[HSEsol] ZrF4, neutral F vacancy in a sheet, 40-atom cell: calculated width of the largest electronic gap close to EF = 7.524 eV, net spin magnetization integrated over the cell = 1 μ_B, maximum spin magnetic moment on a single atom = 0.144 μ_B
[PBEsol0] theta-aluminum(III) oxide in C2/m, Re-for-Al substitution (4-fold site), 1 in 12: calculated width of the largest electronic gap close to EF = 3.568 eV, calculated electronic gap between occupied and empty levels = 3.568 eV, net spin magnetization integrated over the cell = 2 μ_B, maximum spin magnetic moment on a single atom = 1.767 μ_B; vs experiment: undoped Al2O3 (θ, C2/m): band gap = 7.4 eV
[r²SCAN] antifluorite dimagnesium germanide in Fm-3m, Y-for-Mg substitution, 1 in 32: calculated width of the largest electronic gap close to EF = 0.563 eV, calculated electronic gap between occupied and empty levels = 0.000 eV; vs experiment: undoped Mg2Ge (Fm-3m): band gap = 0.54 eV (polycrystal)
[HSE06] monoclinic Hf1 O6 Pb1 Sr2 in P2_1/c, Cl-for-O substitution (site 2 of 3), 1 in 24: calculated width of the largest electronic gap close to EF = 2.419 eV, calculated electronic gap between occupied and empty levels = 0.000 eV
[DD-r2SCANH] MgTl2SnTe4 in I-42m, Pb substituting for Sn, 1 in 4: calculated width of the largest electronic gap close to EF = 0.894 eV, calculated electronic gap between occupied and empty levels = 0.894 eV
[r²SCAN] BeZnTe2 in Pmn21, Bi substituting for Te (next to 3 Be and 1 Zn), 1 in 16: calculated width of the largest electronic gap close to EF = 2.037 eV, calculated electronic gap between occupied and empty levels = 0.000 eV
[WC] rhombohedral Hg1 S3 Zn2 in R3, neutral Zn monovacancy (site 2 of 2), 24-atom cell: calculated width of the largest electronic gap close to EF = 0.899 eV, calculated electronic gap between occupied and empty levels = 0.000 eV
[r²SCAN] cubic calcium pyrotantalate in Fd-3m, Re-for-Ca substitution, 1 in 8: calculated width of the largest electronic gap close to EF = 0.945 eV, calculated electronic gap between occupied and empty levels = 0.945 eV
[LDA] CaSiN2 in I-42d, Sb substituting for Si, 1 in 16: calculated width of the largest electronic gap close to EF = 2.647 eV, calculated electronic gap between occupied and empty levels = 0.161 eV; vs experiment: undoped CaSiN2 (orthorhombic, Pbca): optical gap = 4.16 eV (powder, diffuse reflection spectrum)
[HSE06] Ag2CdSnS4 in Pm: calculated width of the largest electronic gap close to EF = 0.435 eV, calculated electronic gap between occupied and empty levels = 0.435 eV
[HSE06] rhombohedral B2 Mn1 O6 Sr1 in R-3: calculated width of the largest electronic gap close to EF = 3.710 eV, calculated electronic gap between occupied and empty levels = 3.710 eV, maximum spin magnetic moment on a single atom = 2.766 μ_B
[HSE06] monoclinic As1 In2 P1 in Cc: calculated width of the largest electronic gap close to EF = 0.825 eV, calculated electronic gap between occupied and empty levels = 0.825 eV
[M06] monoclinic Al2 In2 N5 Sc1 in Cm: calculated width of the largest electronic gap close to EF = 3.747 eV, calculated electronic gap between occupied and empty levels = 3.747 eV
[r²SCAN] Al4N3P in Pm: calculated width of the largest electronic gap close to EF = 1.023 eV, calculated electronic gap between occupied and empty levels = 1.023 eV
[mTASK] tetragonal Si1 Te4 Tl2 Zn1 in I-42m, neutral Zn monovacancy, 32-atom cell: calculated width of the largest electronic gap close to EF = 1.593 eV, calculated electronic gap between occupied and empty levels = 0.000 eV
[HSE06] Y2Si2O7 in P21/m, Se substituting for Si (site 2 of 2), 1 in 8: calculated width of the largest electronic gap close to EF = 6.512 eV, calculated electronic gap between occupied and empty levels = 6.512 eV